Computed values

GGA-PBEsol gives ordered Au₄Si₀.₅Ge₀.₅O₄ (space group P-4) a bulk elastic modulus of 87 GPa.
r²SCAN predicts that a neutral V vacancy in VZn3Ga3 (space group R-3m) (28-atom cell) has a density of states N(E) averaged over approximately EF ± 0.4 eV of 0.349 states/eV per atom.
r²SCAN predicts that a neutral Al vacancy defect (next to 5 Al, 4 Co and 4 Pt) in Co-Pt-Ni-Al compound Co₂PtNi₂Al₅ (space group P4mm) (40-atom supercell, elemental reference states) has a formation enthalpy of 2.11 eV.
LAK predicts that a sheet of BiSeI (space group P21/m) (3 layers) has an electron affinity of 4.35 eV. When BiSeI (Pnma) is measured, the electron affinity is 4.1 eV (film, UPS ionisation energy minus the measured optical gap).
MGGAC gives the Ta-Pt compound TaPt (space group P4/mmm) a density of states N(E) averaged over approximately EF ± 0.2 eV of 0.521 states/eV per atom and an average Fermi velocity of 6.727 10⁵ m/s.
r²SCAN predicts that Li₂MgSi (lithium magnesium silicide) (space group F-43m) has an a-axis length of 6.361 Å.
MEAM (force field) gives the Mn-Fe-Co compound Mn₃FeCo₁₀ (space group Pm) a bulk elastic modulus of 182 GPa.
GGA-PBEsol gives the (110) surface of NbRh (space group Pmma) (6.5 Å film) a work function of 4.04 eV.